Calculated properties

Calculations on Sn3Si in P-4m2, no. 115 with GFN1-xTB (tight binding) (remark: doubtful: the cell and its end members may not have kept one structure) yield a mixing enthalpy (reference states: Sn and Si, both in space group I41/amd) of -258.7 meV per atom.
Calculations on a 2D form of SnGeS2Se2 in Pm, no. 6 (2-layer) with DFT (PBEsol) (remark: doubtful) yield an ionization potential (IP) of 6.14 eV.
With vdW-DF-cx, we obtain for the (11-20) CrMoCN surface in P3m1, no. 156 (slab thickness = 5.6 Å) (remark: doubtful) a N(E) within ~0.2 eV of EF of 0.675 states/eV per atom.
Calculations on the (11-20) wurtzite silver monobromide surface (slab thickness = 4.4 Å) with PBE0+D3(BJ) yield an ionization potential (IP) of 7.06 eV. In the lab, AgBr (Fm-3m) shows an ionisation energy of 6 eV (photoemission threshold).
With hybrid DFT (HSE06), we obtain for the (110) ScInN2 surface in P4/mmm, no. 123 (slab thickness = 6.9 Å) a CBM depth below vacuum of 3.71 eV.
With DFT (PBE), we obtain for a Ge dopant on an Al site (Ge(Al)) (3-fold site) in Al2CS in R3m, no. 160 (12.5% Ge doping) a lattice constant a of 3.434 Å, a unit-cell parameter c of 18.41 Å, an average distance from the dopant site to its 3 nearest neighbors of 2.003 Å and a relative change in mean atomic volume of -0.271 %.
With DFT (PBE), we obtain for a Sn dopant on a Ge site (Sn(Ge)) (site 1 of 3) in Ge3Si5 in Pmm2, no. 25 (1 out of 12) (remark: doubtful: it includes the strain energy of another functional's geometry) a substitutional energy of 0.49 eV.
Calculations on Fe2CoNi in P4/mmm, no. 123 with DFT (PBEsol) yield a formation energy per atom of 0.01 eV atom⁻¹.
Calculations on HgZn4Se4Te in Imm2, no. 44 with DFT (PBE) yield a calculated band gap Eg of 0.37 eV.
With DFT (PBEsol), we obtain for a neutral La vacancy (next to 2 Al, 8 La and 2 Mg) in MgLa6Al in P4/mmm (32-atom cell) a N(E) within ~0.4 eV of EF of 1.321 states/eV per atom.
Calculations on the (110) surface of KRbAu2 in Fm-3m (5.8 Å film) with hybrid DFT (HSE06) yield a CBM depth below vacuum of 2.22 eV.
Calculations on GaAl4As5 in I-4, no. 82 with DFT (r2SCAN) yield a mh* (harmonic average over directions) of 0.239 m0.
With DFT (PBEsol), we obtain for CaMgRb2F6 in Fm-3m (remark: doubtful) a mh* (harmonic average over directions) of 3.323 m0.
Calculations on the (10-10) Ti2InN3 surface in P-3m1, no. 164 (slab thickness = 8.0 Å) with DFT (PBEsol) yield an electron work function of 3.75 eV.
With PET-OMat-S+D3(BJ) (machine-learned potential), we obtain for a neutral Te-on-S antisite (Te(S)) in Sb2SSeTe in R3m, no. 160 (35-atom supercell, elemental reference states) an E_f of 0.76 eV.
With DFT (LDA), we obtain for the (010) Zr2NbCN2 surface in Imm2, no. 44 (slab thickness = 4.5 Å) (remark: doubtful: it includes the strain energy of another functional's geometry) a surface energy σ of 1.83 J/m2.
With DFT (PBEsol), we obtain for a Ca dopant on an Y site (Ca(Y)) in YHfC4 in Pmmm, no. 47 (25% Ca doping) a N(E) within ~0.4 eV of EF of 0.216 states/eV per atom.
With DFT (PBE), we obtain for the (100) surface of YIr2Si2 in I4/mmm (12.0 Å film) a calculated band gap Eg of 0.00 eV. In experiments on bulk YIr2Si2 (P4/nmm), the band gap is 0 eV (a metal, no gap).
Calculations on a (11-20)-oriented surface of BiSb (bismuth antimonide) in R3m, no. 160 (slab thickness = 11.1 Å) with PBEsol+D3 yield a CBM depth below vacuum of 4.43 eV.
With DFT (PBEsol), we obtain for P substituting for S in Co3S4 in Fd-3m (6.25% P) (remark: doubtful: the cells may differ in a second way, such as a distortion that only some of them made, so their differences needn't come from the stated change) a N(E) within ~0.4 eV of EF of 0.613 states/eV per atom.
With DFT (LDA), we obtain for a neutral Al-on-P antisite (Al(P)) (next to 1 Al and 3 In) in In2AlP2As in P3m1, no. 156 (24-atom supercell, elemental reference states) (remark: doubtful: it includes the strain energy of another functional's geometry) an E_f of 2.42 eV.
With PBE0@PBE, we obtain for CdSn2O3 in C2/m a calculated Eg^dir of 3.075 eV.
With HSE06@PBE, we obtain for the (11-20) SnGe2SeTe2 surface in P3m1, no. 156 (slab thickness = 4.2 Å) a calculated band gap Eg of 1.25 eV.
With DFT (r2SCAN), we obtain for the (101) Th2Cu surface in I4/mcm, no. 140 (slab thickness = 8.9 Å) an average nearest-neighbour interatomic distance of 2.902 Å, a slab thickness d between the centres of the outermost atoms of 7.224 Å and a separation of the closest pair of atoms of 2.809 Å.